Computed values

cubic BaCaSnBiO6 [F-43m] | DFT (PBEsol) | volume 14.9 Å³/atom
orthorhombic AgMnTiS4 [Imma], +3% isotropic strain within the (001) plane | MACE-MPA-0 (machine-learned potential) | energy relative to the unstrained cell 6.324 meV/atom | mean in-plane stress, positive in tension 1.674 GPa
monoclinic C26H10F4S4 [P21/c], at a pressure of 1 GPa | PET-MAD-S 1.6+D3(BJ) (machine-learned potential) | lowest optical phonon at the zone centre (negative if imaginary) 21.34 cm⁻¹
monoclinic C14H18Ag2Cl4N2 [C2/m], -1.5% isotropic strain within the (001) plane | rVV10 | volume 10.9 Å³/atom
trigonal TiNiCl6 [P-31m] | PBE0 | net magnetic moment 0.25 μB/atom
orthorhombic CSe2 [Pnma], at a pressure of 2 GPa | HSE06+D3 | lattice constant a 8.549 Å | lattice constant b 6.442 Å | lattice constant c 5.629 Å | density 3.642 g/cm³ | mean distance to the nearest neighbour 1.686 Å | shortest distance from C to its first shell of neighbours 1.686 Å
Pb4MnSe2Te3 [I4mm], +2.4% biaxial strain in the (001) plane | r²SCAN+rVV10 (remark: not the ground state) | net magnetic moment 0.50 μB/atom
tetragonal BaTiO3 [I4/m] | hybrid DFT (HSE06) | calculated smallest direct gap 4.018 eV; vs experimental value: BaTiO3 (P4mm): smallest direct gap = 3.05 eV (298 K, optical absorption)
orthorhombic ZnSiO3 [Pmma] | rev-vdW-DF2 (remark: doubtful) | hole mass (harmonic mean over directions) 1.864 m_e
AgIn2Br7 [R-3m] | vdW-DF-cx | density of states within about 0.2 eV of the Fermi level 0.518 states/eV per atom
tetragonal Nb7Mo [P4/mmm] | DFT (LDA) | volume 16.8 Å³/atom
monoclinic In5GaAl2N2P6 [Cm], -1% axial strain in the [001] direction | DFT (r2SCAN) | energy relative to the unstrained cell 0.665 meV/atom | uniaxial stress, positive in tension -0.970 GPa
tetragonal V3Ru2 [P4/mmm], -2% isotropic strain within the (110) plane | DFT (r2SCAN) | density of states within about 0.2 eV of the Fermi level 0.994 states/eV per atom | mean in-plane stress, positive in tension -8.944 GPa
orthorhombic In4N2PAs [Pmm2], at a pressure of 1.5 GPa | DFT (r2SCAN) | calculated band gap 0.00 eV
YHfGe [P4/nmm] | DFT (PBEsol) | volume 22.1 Å³/atom
CsCl-type PdIn, -3% isotropic strain within the (111) plane | LAK | density of states within about 0.2 eV of the Fermi level 0.317 states/eV per atom | mean Fermi velocity 11.24 10⁵ m/s | energy relative to the unstrained cell 19.78 meV/atom | mean in-plane stress, positive in tension -5.407 GPa
monoclinic LaPt4CuGa2 [C2/m], (001) in-plane biaxial strain of +1.5%, no out-of-plane cell relaxation | DFT (r2SCAN) | mean distance to the nearest neighbour 2.641 Å | shortest distance from La to its first shell of neighbours 3.158 Å | longest distance from La to its first shell of neighbours 3.160 Å
rhombohedral Zn3InAlSe6 [R3], +1.5% isotropic strain within the (0001) plane | MVS | hole mass (harmonic mean over directions) 0.640 m_e
hexagonal Mn3Ga [P63/mmc] | DFT (PBEsol) | density of states within about 0.2 eV of the Fermi level 1.504 states/eV per atom | spin polarisation near the Fermi level 62.68 % | largest spin moment on one atom 1.039 μB | magnetocrystalline anisotropy (positive for an easy axis) -0.158 meV/atom | magnetocrystalline anisotropy per volume (positive for an easy axis) -2.229 MJ/m³ | orbital moment of the most magnetic element 0.001 μB; vs experimental value: Mn3Ga (D0_22, I4/mmm): magnetic anisotropy constant = 1 MJ/m³ (298 K); Mn3Ga (I4/mmm): ordered moment = 2 μB (powder, for Mn, neutron diffraction)
rhombohedral GeBr3 [R-3] | r²SCAN+D3(BJ) | volume 34.8 Å³/atom
cubic FeIr2Ge [Fm-3m] | RPA@PBEsol (remark: doubtful: it includes the strain energy of another functional's geometry) | formation energy -0.09 eV/atom
triclinic C12H12N2Se2 [P-1], at a pressure of 3 GPa | HSE06+D3 | calculated band gap 2.87 eV
monoclinic Ge2ZrF8 [C2/m], +0.5% axial strain in the [010] direction | rev-vdW-DF2 | volume 15.8 Å³/atom
triclinic C14H12Cl6Si2 [P-1], at a pressure of 1.5 GPa | DD-PBE0 | calculated smallest direct gap 6.477 eV
monoclinic PtMoO4 [P2/c] | DFT (PBEsol) | volume 10.9 Å³/atom
SbSeBr [P63mc] | r²SCAN+D3(BJ) | volume 29.8 Å³/atom
tetragonal Sn2Si5C [I-4], (001) in-plane biaxial strain of +3.6%, no out-of-plane cell relaxation | DFT (r2SCAN) | mean distance to the nearest neighbour 2.209 Å | shortest distance from Si to its first shell of neighbours 1.986 Å | longest distance from Si to its first shell of neighbours 2.412 Å
tetragonal V2C [I4/mcm] | WC | calculated band gap 0.00 eV; vs experimental value: VC0.5 (alloy, orthorhombic, Pbcn): band gap = 0 eV (a metal, no gap)
LaAgIn5 [P4/mmm] | PET-MAD-S 1.6 (machine-learned potential) | volume 25.6 Å³/atom
CoAg3Cu4 [P2/m] | EAM (force field) | lowest optical phonon at the zone centre (negative if imaginary) 11.08 cm⁻¹
orthorhombic Mn2AlGaGe2 [Imma], collinear AFM, moments changing sign from one (110) plane to the next | hybrid DFT (HSE06) | density of states within about 0.4 eV of the Fermi level 0.311 states/eV per atom | largest spin moment on one atom 3.572 μB
rock-salt BaS [Fm-3m] | DFT (LDA) | volume 31.1 Å³/atom; vs experimental value: volume = 32.58 Å³/atom (diffraction)